DFT (r2SCAN) gives Mg5Ni2Fe5O7 (P4/mmm) an enthalpy of formation of -1.81 eV per atom. Measurements on Cd4RbAs3 (R-3m) find a volume of 26.70 Å³/atom (200 K, diffraction). r2SCAN+rVV10 predicts that Cd4RbAs3 (R-3m) has an average volume per atom of 26.7 Å³/atom. Measurements on CaFe2O4 (Pnma) find a bulk modulus of 181 GPa (synchrotron powder diffraction in a diamond anvil cell). r2SCAN+U predicts that CaFe2O4 (Pnma) has a bulk modulus B0 of 179 GPa. Experiment gives MnO3H3 (phase not stated) a formation enthalpy of -221 kcal/mol (298 K). r2SCAN+rVV10 gives MnO3H3 (P1) an enthalpy of formation of -1.43 eV per atom. an independent-particle absorption spectrum (r2SCAN, shifted to HSE06's gap) predicts that Sr2WO4F2 (P-1) (gap: HSE06, wavelength: 589, thickness: 500) has an Abbe number of 45.9. HSEsol predicts that Na2GeN2 (P-4m2) has a total magnetic moment per atom of 0.00 μB per atom. optB86b-vdW gives ordered Te4I0.5Br0.5 (P1) a total magnetic moment per atom of 0.00 μB per atom. DFT-PBE gives NiMnBaAs2 (P4/nmm) a largest atomic magnetic moment of 3.38 μB, a magnetic polarization J of 0.00 T, a magnitude of the spin polarization at the Fermi level of 0.0 % and an energy by which FM order is favored over the best competing order of -283 meV per magnetic atom. hybrid DFT (HSE06) gives CrNaH4 (P21) a computed direct band gap of 4.13 eV. r2SCAN+rVV10 predicts that AlSeI (P21/m) (remark: the crystal is unstable) has a reaction energy for release of solid iodine of 0.98 eV per I atom. DFT (r2SCAN) predicts that Au3Li (Pm-3m) has a total magnetic moment per atom of 0.00 μB per atom. DFT (r2SCAN) predicts that CrLaO4 (I41/amd) has a total magnetic moment per atom of 0.00 μB per atom. r2SCAN+U gives Re8Mn7Sr10O44 (P-3) an average volume per atom of 13.8 Å³/atom. DFT (r2SCAN) gives Fe2Mn2Sr2Ba2O9 (P4/mmm) an average volume per atom of 13.8 Å³/atom. hybrid DFT (HSE06) gives MgKAs (P4/nmm) a computed bandgap of 1.94 eV. hybrid DFT (HSE06) predicts that Ta2HgBa3O9 (P-3m1) has an enthalpy of formation of -2.71 eV per atom. DFT (r2SCAN) predicts that Li5Mn4Sb4 (P4mm) has a total magnetic moment per atom of 0.00 μB per atom. r2SCAN+rVV10 predicts that Ga3ZnNiGd (Cmcm) has an enthalpy of formation of -0.54 eV per atom. hybrid DFT (HSE06) gives W2ScCuO8 (P-1) a computed bandgap of 2.08 eV. DFT (r2SCAN) gives ReFeLa2N6 (Fm-3m) a bulk modulus B0 of 226 GPa. Measurements on PbSe (Fm-3m) find a formation enthalpy of -102.93 kJ/mol, or -0.5334 eV/atom. DFT-PBE predicts that B2 PbSe has an enthalpy of formation of -0.33 eV per atom. DFT (r2SCAN) predicts that FeWB2 (Pnma) has a ρ_calc of 11.74 g/cm³, an energy above the convex hull of competing phases of 88 meV atom⁻¹, a cohesive energy of 6.50 eV per atom and a total DOS at the Fermi energy of 0.38 per eV per atom. r2SCAN+rVV10 predicts that SnCl2 (P21/c) has a total magnetic moment per atom of 0.00 μB per atom. DFT (r2SCAN) predicts that Al2Ta3 (P4/mbm) has a shear modulus of elasticity of 120 GPa and a modulus of elasticity of 296 GPa. DFT (r2SCAN) predicts that CuIr2Os3 (P-6m2) has an enthalpy of formation of 0.03 eV per atom. DFT (r2SCAN) gives ZrNb2Fe3C (I41/amd) a computed bandgap of 0.00 eV. DFT (r2SCAN) gives Au2Ca2Ge (C2/c) a ρ_calc of 8.12 g/cm³, an energy above the convex hull of competing phases of 74 meV atom⁻¹, a cohesive energy of 3.72 eV per atom and a total DOS at the Fermi energy of 0.27 per eV per atom. hybrid DFT (HSE06) gives Ba2ZnWO6 (Fm-3m) a computed bandgap of 4.59 eV. DFT (r2SCAN) predicts that Ti2NbRh (Fm-3m) has a largest atomic magnetic moment of 0.60 μB, a magnetic polarization J of 0.21 T, a magnitude of the spin polarization at the Fermi level of 23 % and an energy by which FM order is favored over the best competing order of 1.4 meV per magnetic atom. In experiments on MnBiO3 (perovskite), the density is 8.43 g/cm³ (from unit-cell volume). DFT (r2SCAN) gives MnBiO3 (R3c) a ρ_calc of 8.44 g/cm³, a cohesive energy of 4.48 eV per atom and a total DOS at the Fermi energy of 0.143 per eV per atom. r2SCAN+rVV10 gives Cs2Tl3I7 (P4/mmm) an average volume per atom of 42.9 Å³/atom. DFT (r2SCAN) gives VSeS (P21/m) a total magnetic moment per atom of 0.37 μB per atom.